First-principles data

* Sn2In3Ag3Co4 (No. 160): GGA-PBEsol (remark: not the ground state) magnetic moment per atom 0.1 μ_B/atom
* Co2NbTiSi4 (No. 115): GGA-PBEsol E_form -0.5 eV/atom
* NbSrS3 (No. 221): PBEsol+DMFT largest screened d-shell local moment in the paramagnetic phase 0.128 Bohr magnetons, largest equal-time local magnetic moment of any d shell 1.707 Bohr magnetons, quasiparticle mass enhancement 1.124
* NaLaIn2I6 (R3): r²SCAN calculated band-gap energy 2.8 eV
* VInCaF6 (No. 149): TASK max. atomic spin moment ms 1.967 Bohr magnetons
* epsilon-SnAg3 (No. 59): GGA-PBEsol N(E) within ~0.2 eV of EF 0.281 states/eV per atom
* CuV (No. 123): MN12-SX N(E) within ~0.2 eV of EF 0.680 states/eV per atom, Fermi velocity averaged over the Fermi surface 6.048 10⁵ m/s
* GaSnBi (I4mm): PET-OMAD-S (machine-learned potential) bulk modulus B0 54 GPa
* Nb2TaN3 (No. 155): RPA@r2SCAN E_form -1.2 eV/atom
* Yb2O2Te (No. 164), at 3 GPa: r²SCAN (remark: doubtful: two programs disagree under PBEsol; 4f levels left out) calculated band-gap energy 0.7 eV
* Cd3Mg2S4Se (No. 119): r²SCAN average volume per atom 25 A^3/atom
* Sn2AgNi3Sb (No. 8): GGA-PBEsol E_form -0.2 eV/atom
* FeNi (No. 166): r2SCAN+rVV10 N(E) within ~0.2 eV of EF 0.926 states/eV per atom, Fermi velocity averaged over the Fermi surface 3.630 10⁵ m/s, spin polarisation near the Fermi level -70.59 %, max. atomic spin moment ms 2.893 Bohr magnetons; vs lab value: Fe0.5Ni0.5 (alloy, Fm-3m): ordered moment 2.54 μB (single crystal, for Fe, 300 K, disordered, neutron scattering)
* CoFe2 (No. 164), -1.2% biaxial strain in the (0001) plane: r²SCAN N(E) within ~0.2 eV of EF 0.369 states/eV per atom, Fermi velocity averaged over the Fermi surface 6.325 10⁵ m/s, spin polarisation near the Fermi level -31.90 %, max. atomic spin moment ms 2.836 Bohr magnetons, orbital part of the moment on the most strongly magnetic element 0.053 Bohr magnetons, strain energy 4.525 meV atom⁻¹
* Pb2Ir (No. 225): LAK N(E) within ~0.2 eV of EF 0.412 states/eV per atom, Fermi velocity averaged over the Fermi surface 7.559 10⁵ m/s
* AgNCO (Cmcm), at 4 GPa: r2SCAN+D3(BJ) calculated band-gap energy 1.8 eV; vs lab value: AgNCO (Cmcm) at ambient pressure: optical gap 4.0 eV (optical)
* Pd6TiY (No. 25), on the lattice of YTiAu6: r2SCAN+SOC calculated band-gap energy 0.0 eV
* ZrHf2S3Se3 (No. 8): HSE06+D3(BJ) calculated band-gap energy 1.3 eV
* In2Hg2MgSr (No. 164): r²SCAN N(E) within ~0.2 eV of EF 0.381 states/eV per atom
* isoferroplatinum (Pt3Fe): r²SCAN (remark: not the ground state) magnetic moment per atom 1.2 μ_B/atom; vs lab value: Fe0.25Pt0.75 (alloy, Fm-3m): saturation moment per atom 0.94 μB (4.2 K, magnetization)
* TaIr (P4/nmm): PBEsol+SOC N(E) within ~0.2 eV of EF 0.860 states/eV per atom
* C3IN (No. 11): HSE06+D3 (remark: doubtful) directionally averaged hole effective mass (harmonic mean) 1.917 m₀
* RaAs2O6 (P-31m): TASK calculated Eg (direct) 5.438 eV
* calcium acetylide (No. 139), +4.5% biaxial strain in the (001) plane, other dimensions held: mBJ calculated Eg (direct) 3.405 eV